Calculated properties

With HSE, we obtain for C$_{24}$H$_{12}$I$_{4}$N$_{2}$ (space group P-1) a calculated bandgap of 2.06 eV. With GW (G0W0@r2SCAN), we obtain for 3R-AgScO$_{2}$ a calculated bandgap of 3.71 eV. Experimentally, it has an optical gap of 3.8 eV (powder, diffuse reflectance).